Calculated properties

ThAsTe in P4/nmm by r2SCAN+rVV10 → volume 27.3 Å³/atom
Ba3Zr2O5(O2)2 in Immm by r2SCAN+rVV10 → formation energy -3.01 eV/atom
NpIr2Si2 in I4/mmm by GGA-PBE → formation energy -0.76 eV/atom
KBaNbO4 in P-3m1, no spin by r²SCAN → formation energy -2.82 eV/atom
CsKNiAs2 in Pmma by r²SCAN → volume 31.1 Å³/atom
ThClF3 in R-3m by HSE → formation energy -3.74 eV/atom
LiEuF3 in R-3c by r2SCAN+rVV10 → largest atomic moment 6.78 μB, magnetisation 1.46 T, lead of parallel spins over the best other order 4 meV per magnetic atom
half-Heusler CePtBi by r²SCAN → volume 27.0 Å³/atom
CsH4IF4 in I-4 by GGA-PBE → density 2.44 g/cm³, energy above competing phases 12 meV/atom, cohesive energy 3.15 eV/atom
Mn2Cu3Si in P63/mmc by r²SCAN → largest atomic moment 4.00 μB, magnetisation 0.00 T, size of the spin polarisation at Fermi level 0.0 %, lead of parallel spins over the best other order -117 meV per magnetic atom
Li3NbO4 in Pmn21 by HSE → volume 11.2 Å³/atom; vs experiment: Li3NbO4 (C2/m): volume 9.39 Å³/atom (20 K, diffraction)
NiCr2O6 in P42/mnm by r²SCAN → density 5.21 g/cm³, energy above competing phases 114 meV/atom, cohesive energy 4.90 eV/atom, states at Fermi level 0.37 per eV per atom
Li5GeN3 in C2/m by HSE → calculated least direct gap 3.82 eV
Fe2TaTe4 in I-42m by r²SCAN → largest atomic moment 3.07 μB, magnetisation 0.00 T, size of the spin polarisation at Fermi level 0.0 %, lead of parallel spins over the best other order -111.8 meV per magnetic atom
Ba3Mn4Pd2As6 in I4/mmm by r²SCAN → largest atomic moment 3.97 μB, magnetisation 0.00 T, size of the spin polarisation at Fermi level 0.0 %, lead of parallel spins over the best other order -405 meV per magnetic atom
P4S13 in P1 by r2SCAN+D4 → formation energy -0.08 eV/atom